First-principles data

rev-vdW-DF2 predicts that RhSb₃S₈ (space group R-3m, rhombohedral) has an enthalpy of formation of -0.35 eV/atom.
HSE03 predicts that a (110)-oriented surface of intermetallic TiRhCu (space group I4mm, tetragonal) (6.7 Å film) has a calculated bandgap of 0.00 eV.
DFT-LDA predicts that a (100)-oriented surface of KHBr₂ (space group I4/mcm, tetragonal) (7.3 Å film) has an electron affinity (EA) of 2.61 eV.
r2SCAN+SOC predicts that a (110)-oriented surface of intermetallic Nb₃Rh (space group Fm-3m, cubic) (9.0 Å film) has a surface energy σ of 2.36 J/m2.
r²SCAN predicts that BiCa₂PO₆ (space group Cmc2₁, orthorhombic) has a volume of 14.1 A^3/atom.
HSE predicts that a (001)-oriented surface of intermetallic CoPd₂ (space group C2/m, monoclinic) (17.8 Å film) has a work function of 4.58 eV.
GGA-PBEsol gives the neutral Hf_Zn defect (site 1 of 4) in intermetallic HfTi₃Zn₈ (space group P3m1, trigonal) (36-atom cell) a mean radial displacement of the defect's first coordination shell (positive outward) of 0.115 angstrom and a displacement d_max of the most displaced host atom of 0.150 angstrom.
GGA-PBEsol predicts that Ga substituting for Ge in La2Co2GeSi (space group P4mm) (1 in 4) has an a-axis lattice constant of 4.049 angstrom, a c-axis lattice parameter of 7.120 angstrom, a mean distance between the dopant and its 4 nearest neighbours of 2.413 angstrom and a ΔV_atom/V_atom of 0.026 %.
GGA-PBEsol predicts that a (100)-oriented surface of intermetallic LaBi₃ (space group I4/mmm, tetragonal) (9.4 Å film) has a work function of 3.65 eV.
GGA-PBEsol predicts that a (0001) film of Ge3N4 (about 8 Å thick, with As for the outermost N) has an average nearest-neighbor distance of 1.847 angstrom, a z_max − z_min of the atomic positions of 8.947 angstrom and a substituent–host nearest-neighbor distance in the film of 2.461 angstrom.
optPBE-vdW predicts that In substituting for Zn (8-fold site) in Ir2AuZn3 (space group C2/m) (1 in 12) has a density of states N(E) averaged over approximately EF ± 0.4 eV of 0.253 states/eV per atom.
r²SCAN gives RhAsTe (space group P2₁3, cubic) a volume of 19.9 A^3/atom.
vdW-DF3-opt2 gives In8Se (space group I4/mmm) a calculated bandgap of 0.00 eV.
r²SCAN predicts that the neutral Va_B defect in iron nickel boride Fe₇NiB₄ (space group Amm2, orthorhombic) (36-atom cell, from the pure elements) has an energy of formation of 1.37 eV.
In the lab, HfSe2 (P-3m1) shows a band gap of 1.13 eV (1T octahedral layered). HSE06+D3(BJ) predicts that 1T-HfSe2 (space group P-3m1) has a calculated maximum gap around the Fermi energy of 1.161 eV and a calculated gap between the highest occupied and lowest unoccupied levels of 1.161 eV.
r²SCAN predicts that intermetallic Sr₄Ca₆Pd₃Ir (space group P1, triclinic) has a volume of 31.9 A^3/atom.
r²SCAN predicts that GdTi2Ir2 (space group Fmmm) has a density of states N(E) averaged over approximately EF ± 0.4 eV of 0.785 states/eV per atom, a spin polarization near EF of 1.46 %, a G_Hill of 35.12 GPa, a VRH-averaged elastic modulus E of 97.87 GPa, a highest spin magnetic moment among all atomic sites of 7.314 μ_B and a ν (Hill average) of 0.394.
r²SCAN predicts that RuSc₂GeSi (space group C2/m, monoclinic) has a minimum atomic pair distance r_min of 2.334 angstrom.
r²SCAN gives the Ta_Nb defect (site 3 of 3) in intermetallic Nb₅Ru₆Pt (space group C2/m, monoclinic) (1 in 10) a density of states N(E) averaged over approximately EF ± 0.4 eV of 0.663 states/eV per atom.
MACE-MPA-0+D3(BJ) (machine-learned potential) gives PdK₂SSe (space group Cm, monoclinic) a Debye temperature (elastic) of 232.7 K.
r²SCAN predicts that Si substituting for P in H2MnP2O7 (space group C2/c) (1 in 8) has an a-axis lattice constant of 7.062 angstrom, a b lattice parameter of 7.800 angstrom, a c-axis lattice parameter of 9.401 angstrom, a mean distance between the dopant and its 4 nearest neighbours of 1.628 angstrom and a ΔV_atom/V_atom of -1.721 %.
SOGGA predicts that the Zr_La defect (20-fold site) in intermetallic LaPt₂Ni (space group C2/m, monoclinic) (1 in 9) has a density of states N(E) averaged over approximately EF ± 0.4 eV of 0.773 states/eV per atom, a cell spin magnetic moment of 0.019 μ_B and a highest spin magnetic moment among all atomic sites of 0.002 μ_B.
HSE gives intermetallic CoPtCu₂ (space group P4mm, tetragonal) a magnetic moment of 0.58 μB per atom.
r²SCAN predicts that a (11-20)-oriented surface of niobium tungsten molybdenum carbide Nb₂WMoC₄ (space group P3m1, trigonal) (4.4 Å film) has a work function of 4.08 eV.
r²SCAN gives a neutral Sb vacancy in CrMn2SbO6 (space group P21/c) (40-atom cell) (remark: not the ground state) a mean radial displacement of the defect's first coordination shell (positive outward) of 0.083 angstrom and a displacement d_max of the most displaced host atom of 0.847 angstrom.
HSE gives a (110)-oriented surface of SnRbCl₂I (space group P-1, triclinic) (4.6 Å film) an electron affinity (EA) of 2.02 eV.
r²SCAN gives the neutral Va_Ge defect (next to 1 C) in Sn₂Ge₃C (space group Cm, monoclinic) (30-atom cell) a mean radial displacement of the defect's first coordination shell (positive outward) of 0.051 angstrom and a displacement d_max of the most displaced host atom of 1.853 angstrom.
HSE gives intermetallic MnFe₄Ni₁₅ (space group P4/mmm, tetragonal) a density of states N(E) averaged over approximately EF ± 0.4 eV of 0.160 states/eV per atom, a spin polarization near EF of 21.34 % and a highest spin magnetic moment among all atomic sites of 3.973 μ_B.
r²SCAN gives a neutral Bi vacancy in PdSn6Bi2 (space group P31m) (27-atom cell, from the pure elements) an energy of formation of 0.19 eV.
GGA-PBEsol predicts that β-SnLi has a density of states N(E) averaged over approximately EF ± 0.4 eV of 0.282 states/eV per atom.
r²SCAN predicts that the La_Ti defect (14-fold site) in omega-Ti (11.1% La) has a density of states N(E) averaged over approximately EF ± 0.4 eV of 1.257 states/eV per atom.
r2SCAN+D3(BJ) gives Sb₂Te₅ (space group C2/m, monoclinic) a G_Hill of 7.40 GPa, a VRH-averaged elastic modulus E of 18.00 GPa and a ν (Hill average) of 0.216.